Calculated properties

| Compound | Space group | Theory | Volume [A^3/atom] | experimental value |
|---|---|---|---|---|
| NiRhP6 | C2/m | r²SCAN | 16 | - |
| Pd6AlSe2 | I4mm | r²SCAN | 17 | - |
| KRuF6 | R-3m | r²SCAN | 15 | - |
| Zr3Pt12Ga | P4/mmm, no. 123 | r²SCAN | 16 | - |
| Ba2Pd3CuGa4 | P-4m2, no. 115 | r²SCAN | 21 | - |
| Y2Ir3GaSi4 | P-4m2, no. 115 | r²SCAN | 17 | - |
| FeNi12Sn3 | P4/mmm | r²SCAN | 12 | - |
| delafossite CuFeO2 | R-3m | r²SCAN+U | 11 | volume 11.41 Å³/atom (diffraction) |
| KAg2IrCl6 | R-3, no. 148 | r²SCAN+rVV10 | 26 | - |
| Li3LaY2Se6 | C2/m, no. 12 | r²SCAN | 24 | - |
| Pd4PtAgAu2 | P4/mmm | r²SCAN | 16 | - |
| BaGeN | C2/m, no. 12 | r²SCAN | 23 | - |
| IrSF | P3m1 | r²SCAN+rVV10 | 15 | - |
| LaScMgZn | P4mm, no. 99 | r²SCAN | 25 | - |
| YNbC2 | R-3m, no. 166 | r²SCAN | 13 | - |
| CaIn2 | P6_3/mmc, no. 194 | r²SCAN | 27 | - |
| C8H5F2N3S | P21/c | r²SCAN+rVV10 | 10 | - |
| Cs3Tl3CuBr8 | C2/m, no. 12 | r²SCAN+rVV10 | 41 | - |
| SnV3S6 | P63/mcm | r²SCAN | 20 | - |
| Cr2VTe4 | Cm, no. 8 | r²SCAN | 25 | - |
| TiTa2Mo5 | I4/mmm, no. 139 | r²SCAN | 16 | - |
| Zr3SnCN | P-3m1, no. 164 | r²SCAN | 16 | - |
| NbMoGe4 | C2/m, no. 12 | r²SCAN | 16 | - |
| Rb4Ce3InS8 | R-3m, no. 166 | r²SCAN+rVV10 | 29 | - |
| CuC2N8·H2O | C2/c | r²SCAN | 10 | volume 10.31 Å³/atom (153 K, diffraction) |
| Sr2Co5B4 | Fmmm | r²SCAN | 12 | - |
| PbMgHg2F8 | P2/m, no. 10 | r²SCAN | 14 | - |
| Th2NBr3 | C2/m, no. 12 | r²SCAN+rVV10 | 27 | - |
| FrCo5Se8 | C2/m, no. 12 | r²SCAN | 20 | - |
| CsPbAsO4 | P2_1/m, no. 11 | r²SCAN | 21 | - |
| Y3Mg3Ir2Cu | P-62m, no. 189 | r²SCAN | 21 | - |
| CaLaGa3O7 | P2_1, no. 4 | r²SCAN | 14 | - |